How well do first-principles methods describe FeF2 (P42/mnm)?

Debye temperature. Calculations give 405.2 K with PBEsol, 414.7 K with r²SCAN, 353.3 K with SevenNet-l3i5 (machine-learned potential) and 408.5 K with PET-OMat-S (machine-learned potential). Experiment gives 298 K.

Formation energy. Calculations give -2.557 eV/atom with HSEsol. In the lab it is -706 kJ/mol, or -2.44 eV/atom (formation enthalpy, TiO2 type), -705.8 kJ/mol, or -2.438 eV/atom (formation enthalpy, 298.15 K), -711.3 kJ/mol, or -2.457 eV/atom (formation enthalpy, 298 K) and -707.1 kJ/mol, or -2.443 eV/atom (formation enthalpy, tetragonal, 298 K).

Lattice constant a. Calculations give 4.638 Å with PBEsol. In the lab it is 4.697 Å (rutile), 4.67 Å (rutile type) and 4.7 Å (rutile).

Density. Calculations give 4.38 g/cm³ with HSEsol and 4.389 g/cm³ with PBEsol. Measurements give 4.28 g/cm³ (rutile).

Bulk modulus. Calculations give 93.07 GPa with PET-OMat-S (machine-learned potential), 110.1 GPa with PBEsol, 103.7 GPa with MACE-MPA-0 (machine-learned potential), 112.7 GPa with r²SCAN and 103 GPa with SevenNet-l3i5 (machine-learned potential). Experiment gives 100 GPa, 103.7 GPa (298 K, from measured elastic constants) and 99.6 GPa (rutile, isothermal, converted from adiabatic, ultrasonic).

Volume. Calculations give 11.84 Å³/atom with PBEsol, 12.95 Å³/atom with MACE-MPA-0 (machine-learned potential), 11.85 Å³/atom with HSEsol, 11.88 Å³/atom with WC, 11.99 Å³/atom with r²SCAN, 12.8 Å³/atom with PET-OMat-S (machine-learned potential) and 12.63 Å³/atom with PBE+U. Measurements give 12.16 Å³/atom (diffraction) and 12.17 Å³/atom (diffraction).

Lattice constant c. Calculations give 3.301 Å with PBEsol. In the lab it is 3.3 Å (rutile), 3.309 Å (rutile), 3.28 Å (rutile type) and 3.31 Å (rutile).